Compound, Symmetry, System, observed, Method, Result
BiInBr6, -, "sheet, +1.2% biaxial strain in its plane", -, DFT-HSE06, VBM depth below vacuum 7.79 eV
NbMo3S7Se, Pm, +3% biaxial strain in the (001) plane, -, r2SCAN+D3(BJ), electronic DOS in a window of about ±0.4 eV centered on the Fermi energy 0.263 states/eV per atom; strain-induced change in total energy 25.92 meV per atom; average in-plane stress (σxx + σyy)/2 (tensile > 0) 7.341 GPa
ordered Hf0.75Ti0.25B, Cmmm, on the lattice of Hf3TiC4, -, AM05, theoretical energy band gap 0.00 eV
Fe2PtNi, R3m, -, -, MACE-MPA-0 (machine-learned potential), E_f -0.01 eV atom⁻¹
SrRuO3, Cmcm, -, SrRuO3 (Pnma): volume = 12.08 Å³/atom (diffraction), vdW-DF-C09, volume 12.0 A^3/atom
InAsO4, P3121, -, -, DFT-r2SCAN, mass density 4.713 g/cm3; ⟨dNN⟩ 1.756 Å; a 5.054 Å; c 12.12 Å; mean As-site bond distance (CN = 4) 1.698 Å
NiFe2O4, Fd-3m, at 5 GPa, "NiFe2O4 (inverse spinel, Fd-3m) at ambient pressure: saturation moment per atom = 0.329 μB (extrapolated to 0 K)", DFT-PBE, net magnetization 0.57 μ_B/atom
MnNiF4, Cmmm, on the lattice of FeNiF4, -, LAK, largest atomic spin magnetic moment 4.618 μ_B